DFT results

crystal & symmetry & case & functional & remark & result & expt. \\
\hline
hexagonal calcium zinc oxysulfide & P6$_3$mc & under uniaxial strain of +1.5% in the [11-20] direction & r2SCAN+D3(BJ) & - & energy difference ΔE with respect to the unstrained lattice 1.243 meV per atom; stress along the uniaxial loading direction (positive for tension) 1.557 GPa & - \\
monoclinic Ba$_2$Y$_2$O$_5$ & C2/m & under uniaxial strain of -1.5% in the [100] direction & BEEF-vdW & - & energy difference ΔE with respect to the unstrained lattice 1.393 meV per atom; stress along the uniaxial loading direction (positive for tension) -1.642 GPa & - \\
monoclinic GeCu$_2$O$_4$ & C2/c & under uniaxial strain of +1.2% in the [100] direction & DFT-LDA & - & magnetization M 0.0 μB/atom & - \\
Au4SnSiS6 & Cm & - & TM & doubtful: it relaxed to a cell whose proportions differ from the given one's by over 8% & V/N 23 Å^3/atom & - \\
Lu2Ga & I4/mmm & on the lattice of Y2Ga & HSE06 hybrid DFT & - & DOS within ~0.2 eV of E$_F$ 0.577 states/eV per atom; ⟨v$_F$⟩ 4.777 10⁵ m/s & - \\
tetragonal TiAuGa$_2$ & P4/mmm & - & MACE-MPA-0 (machine-learned potential) & - & ΔE$_f$ -0.4 eV/atom & - \\
NbO-type tungsten mononitride & - & (001) biaxial strain, ε = +1% & HSE06 hybrid DFT & - & V/N 12 Å^3/atom & unstrained WN (P-6m2): volume 10.23 Å³/atom (diffraction) \\
monoclinic Sb$_2$Te$_2$O$_7$ & C2/m & - & HSE06 hybrid DFT & - & calculated smallest direct gap 3.611 eV & - \\
tetragonal Hf$_2$ZrPbO$_8$ & I-4 & - & r2SCAN meta-GGA & doubtful: the cell and its end members may not have kept one structure & E$_{mix}$ (ref. Zr$_3$PbO$_8$ and Hf$_3$PbO$_8$, both I-42m) -0.446 meV per atom & - \\
trigonal Cu$_2$ZrP$_2$ & P-3m1 & in the Cu$_2$ZrAs$_2$ lattice & LAK & - & DOS within ~0.2 eV of E$_F$ 0.117 states/eV per atom & - \\
ThCr2Si2-type BaRu$_2$As$_2$ & - & - & DFT (PBEsol) & - & 300 K lattice-scattering resistivity in the basal plane 24.74 μΩ·cm; phonon-limited resistivity along the c axis at room temperature 29.29 μΩ·cm; electron-phonon coupling parameter 0.209; electron mean free path (EMFP) at room temperature 10.60 nm & resistivity 170 μΩ cm (polycrystal, 310 K, DC four-probe) \\
RbLi₂TeF & P4/mmm & - & SevenNet-0 (machine-learned potential) & - & V/N 24 Å^3/atom & - \\
ε-InSe & P-6m2 & -1.2% biaxial strain in the (0001) plane & PET-OMat-S+D3(BJ) (machine-learned potential) & - & energy difference ΔE with respect to the unstrained lattice 1.988 meV per atom; mean biaxial stress (tension positive) -0.925 GPa & - \\
hexagonal strontia & P6$_3$/mmc & - & DFT-LDA & - & lowest zone-center optical phonon frequency (negative if imaginary) 125.3 1/cm & - \\
Sn4O2F2IBr & Cmm2 & - & SevenNet-l3i5+D3(BJ) (machine-learned potential) & - & incompressibility 30 GPa & - \\
orthorhombic MgCuZn$_2$ & Cmmm & in the MgAgZn$_2$ lattice & HSE06 hybrid DFT & - & calculated E$_g$ 0.0 eV & - \\
orthorhombic Ag$_2$In & Cmcm & - & DFT (PBEsol) & doubtful: the k-mesh, or the interpolation on it, may be too coarse & lowest zone-center optical phonon frequency (negative if imaginary) 65.55 1/cm & - \\
orthorhombic La$_2$CuSi & Pmmm & - & r2SCAN+SOC & - & ΔE$_f$ -0.4 eV/atom & - \\
orthorhombic Ag$_2$HgGeSe$_2$Te$_2$ & Fmm2 & under uniaxial strain of -3% in the [100] direction & SG4 & without LO-TO splitting & highest phonon wavenumber at q = 0 (without LO–TO splitting) 245 1/cm & - \\
Cu2SiSe3 & Cc & - & HSE06 hybrid DFT & - & ΔE$_f$ -0.4 eV/atom & - \\
orthorhombic ordered Ge$_{0.125}$Si$_{0.875}$ & Amm2 & - & HISS & - & calculated smallest direct gap 1.489 eV & - \\
rhombohedral CsAlSbH & R3m & - & B1WC & - & calculated smallest direct gap 2.512 eV & - \\
orthorhombic ordered In$_{0.5}$Al$_{0.5}$BP$_2$ & Pmm2 & - & r2SCANh & - & calculated E$_g$ 1.2 eV & - \\
Ca2Co2AgAuGe4 & C222 & - & PET-OMat-S (machine-learned potential) & not the ground state & speed of sound (shear waves, polycrystal) 2.073 km s⁻¹; Debye temperature from elastic constants 260.1 K & - \\
monoclinic CaGeS$_2$ & Pm & in the CaGeSe$_2$ lattice & DD-PBE0 & - & calculated E$_g$ 1.4 eV & - \\
Rb3TaSeTe3 & R3m & - & mBJ & - & conduction-band effective mass 1.31 m_e & - \\
rhombohedral BeZn$_4$SSe$_4$ & R3m & - & r2SCAN meta-GGA & - & ΔE$_f$ -0.9 eV/atom & - \\
Cu3Cd & Pm-3m & - & MS-B86bl & - & V/N 13 Å^3/atom & - \\
cubic MoPt$_3$ & Pm-3m & - & TM & - & DOS within ~0.2 eV of E$_F$ 0.894 states/eV per atom; ⟨v$_F$⟩ 3.487 10⁵ m/s; DOS spin polarization near E$_F$ 39.81 %; largest atomic spin magnetic moment 1.409 Bohr magnetons & - \\
tetragonal PdAu$_2$Zn & I-4m2 & - & HSE06 hybrid DFT & - & DOS within ~0.2 eV of E$_F$ 0.203 states/eV per atom; ⟨v$_F$⟩ 13.23 10⁵ m/s & - \\
monoclinic gadolinium tantalate & P2/c & [010], [100] shear strain component = +3% & HSE06 hybrid DFT & - & magnetization M 1.2 μB/atom & unstrained GdTaO4 (C2/c): saturation moment per atom 1.147 μB (powder, saturating magnetisation at 2 K and 9 T) \\
La3FeBi & R3m & - & AM05 & - & DOS within ~0.2 eV of E$_F$ 0.857 states/eV per atom & - \\